Calculations on Br3ClH3I2Na3 (space group Cm, #8) with PBEsol yield a mean electronic relative permittivity of 3.067 and a long-wavelength refractive index (mean over directions) of 1.751.
With SOGGA, we obtain for AuMgRbSe2 (space group Cmme, #67) (on the lattice of RbMgAuTe2) a mean electronic relative permittivity of 4.756 and a long-wavelength refractive index (mean over directions) of 2.181.
Calculations on BBr2KMg2O3 (space group R32, #155) with PBEsol yield a mean electronic relative permittivity of 2.422, a long-wavelength refractive index (mean over directions) of 1.556 and a birefringence (extraordinary less ordinary index) of 0.002.
Calculations on Cl2FLu (space group C2/c, #15) with r2SCAN yield a mean electronic relative permittivity of 3.356 and a long-wavelength refractive index (mean over directions) of 1.832.
With PBEsol, we obtain for Ag2CuTaTe4 (space group P-42m, #111) (at 6 GPa) (remark: doubtful) a mean electronic relative permittivity of 11.40 and a long-wavelength refractive index (mean over directions) of 3.377.
With r2SCAN+D3(BJ), we obtain for Cd4Mg2S3Se3 (space group P3m1, #156) (at 4.5 GPa) a mean electronic relative permittivity of 5.170 and a long-wavelength refractive index (mean over directions) of 2.274.
Calculations on MgPo (space group F-43m) with r2SCAN yield a mean electronic relative permittivity of 6.065, a long-wavelength refractive index (mean over directions) of 2.463 and a birefringence (extraordinary less ordinary index) of 0.000.
Calculations on Br4HfI2Rb2 (space group C2/m, #12) (-1.2% uniaxial strain along [010]) with N12 yield a mean electronic relative permittivity of 3.470 and a long-wavelength refractive index (mean over directions) of 1.863.
With r2SCAN, we obtain for Cl4Cs2InK (space group P2/m, #10) a mean electronic relative permittivity of 2.762 and a long-wavelength refractive index (mean over directions) of 1.662.
Calculations on BaAlInO4 (space group P63) with r2SCAN yield a mean electronic relative permittivity of 3.190, a long-wavelength refractive index (mean over directions) of 1.786 and a birefringence (extraordinary less ordinary index) of -0.048.
With r2SCAN, we obtain for Na3LiCl2I2 (space group C2) a mean electronic relative permittivity of 2.462 and a long-wavelength refractive index (mean over directions) of 1.569.
With r2SCAN+D4, we obtain for delafossite AgAlO2 (space group R-3m) (+1.5% shear strain between [0001] and [11-20]) a mean electronic relative permittivity of 5.332 and a long-wavelength refractive index (mean over directions) of 2.309.
Calculations on C2NaS2 (space group C2/m, #12) with PBEsol (remark: doubtful) yield a mean electronic relative permittivity of 5.029 and a long-wavelength refractive index (mean over directions) of 2.243.
With PBEsol, we obtain for Al2In3NP4 (space group Imm2, #44) (remark: doubtful) a mean electronic relative permittivity of 10.31, a mean lattice thermal conductivity at 300 K of 15.21 W/(m K), a mean lattice thermal conductivity at 300 K with a single isotope of each element of 15.24 W/(m K) and a long-wavelength refractive index (mean over directions) of 3.211.
Calculations on AlO4V (space group Cmcm, #63) with r2SCAN yield a mean electronic relative permittivity of 3.853 and a long-wavelength refractive index (mean over directions) of 1.963.
With r2SCAN, we obtain for LaO6Sr2Ta (space group R-3, #148) a mean electronic relative permittivity of 4.090, a long-wavelength refractive index (mean over directions) of 2.022 and a birefringence (extraordinary less ordinary index) of -0.025.
Calculations on rock-salt CaTe (at 1.5 GPa) with r2SCAN yield a mean electronic relative permittivity of 5.992, a long-wavelength refractive index (mean over directions) of 2.448 and a birefringence (extraordinary less ordinary index) of 0.000.
Calculations on F4La3O4Y (space group I4mm, #107) with PBEsol yield a mean electronic relative permittivity of 3.616, a long-wavelength refractive index (mean over directions) of 1.902 and a birefringence (extraordinary less ordinary index) of -0.120.
Calculations on K2Li2SnTe4 (space group C222, #21) with r2SCAN+D3(BJ)-ATM (remark: doubtful) yield a mean electronic relative permittivity of 5.351 and a long-wavelength refractive index (mean over directions) of 2.313.
With PBEsol, we obtain for Fr4S5Se (space group Cm, #8) (remark: doubtful) a mean electronic relative permittivity of 4.542 and a long-wavelength refractive index (mean over directions) of 2.131.
With PBEsol, we obtain for Rb5NaH6 (space group P-62m) a mean electronic relative permittivity of 3.077, a long-wavelength refractive index (mean over directions) of 1.754 and a birefringence (extraordinary less ordinary index) of 0.032.
With r2SCAN, we obtain for Bi2K2O5 (space group P1, #1) a mean electronic relative permittivity of 3.588 and a long-wavelength refractive index (mean over directions) of 1.894.
In experiments on F3Sb (Ama2), the refractive index is 1.615 (powder, at 589 nm, middle principal value, grain immersion in white light). With EV93, we obtain for F3Sb (space group Cmcm, #63) a mean electronic relative permittivity of 3.093 and a long-wavelength refractive index (mean over directions) of 1.759.
Calculations on AlGaSSe2 (space group Cc, #9) with r2SCAN+D4 yield a mean electronic relative permittivity of 4.724 and a long-wavelength refractive index (mean over directions) of 2.174.
With r2SCAN, we obtain for Cd2SnSiP4 (space group I-4) (+2.4% biaxial strain in the (110) plane, other dimensions held) (remark: doubtful) a mean electronic relative permittivity of 10.48 and a long-wavelength refractive index (mean over directions) of 3.237.
Calculations on Ga3LaO6 (space group Pc, #7) with PBEsol yield a mean electronic relative permittivity of 5.017 and a long-wavelength refractive index (mean over directions) of 2.240.
With PBEsol, we obtain for Au2S3SeSiSr (space group P1, #1) (remark: doubtful) a mean electronic relative permittivity of 7.161 and a long-wavelength refractive index (mean over directions) of 2.676.
With LDA, we obtain for S4TeZn5 (space group I-4m2, #119) (remark: doubtful) a mean electronic relative permittivity of 6.891 and a long-wavelength refractive index (mean over directions) of 2.625.
With PBEsol, we obtain for KLiO (space group Cmce, #64) (+0.75% shear strain between [100] and [010]) a mean electronic relative permittivity of 3.087 and a long-wavelength refractive index (mean over directions) of 1.757.
Calculations on BrH4K5 (space group Immm, #71) with PBEsol yield a mean electronic relative permittivity of 2.783 and a long-wavelength refractive index (mean over directions) of 1.668.
Calculations on PbSe2O6 (space group P21/c) with PBEsol yield a mean electronic relative permittivity of 4.624 and a long-wavelength refractive index (mean over directions) of 2.150.
Calculations on Sr2SnO4 (space group Pbam) with r2SCAN+D3(BJ)-ATM yield a mean electronic relative permittivity of 3.683 and a long-wavelength refractive index (mean over directions) of 1.919.